{"compound": "Ru3Ta", "space_group": "Pm-3m", "method": "r2SCAN meta-GGA", "length of lattice vector a [Å]": 3.872, "calculated density [g/cm^3]": 13.85, "average nearest-neighbour interatomic distance [Å]": 2.738}
{"compound": "ZrMgBaSe4", "space_group": "P4/nbm", "method": "r2SCAN meta-GGA", "static dielectric constant": 7.8}
{"compound": "K4Pt2S2TeSe", "space_group": "Cm", "method": "HSE06 hybrid DFT", "formation energy from the elements [eV per atom]": -1.02}
{"compound": "K2SnSTe2", "space_group": "P3m1", "method": "DFT (PBEsol)", "atomic volume [Å³ per atom]": 31.6}
{"compound": "AgNCO", "space_group": "P2_1/m", "system": "+1% equibiaxial strain in (001)", "method": "HSE06+D3", "calculated minimum direct band gap [eV]": 4.627}
{"compound": "chalcopyrite silver indium telluride", "system": "ε_[110] = +0.75%, uniaxial", "method": "HSE06 hybrid DFT", "atomic volume [Å³ per atom]": 34.3, "experiment": "unstrained AgInTe2 (I-42d): volume 33.02 Å³/atom (diffraction)"}
{"compound": "TiAs2O6F2", "space_group": "P-3m1", "system": "using the HfAs2O6F2 cell parameters", "method": "DD-RSH-CAM", "calculated minimum direct band gap [eV]": 6.283}
{"compound": "Bi2AgNi", "space_group": "P-3m1", "method": "r2SCAN+rVV10", "atomic volume [Å³ per atom]": 22.2}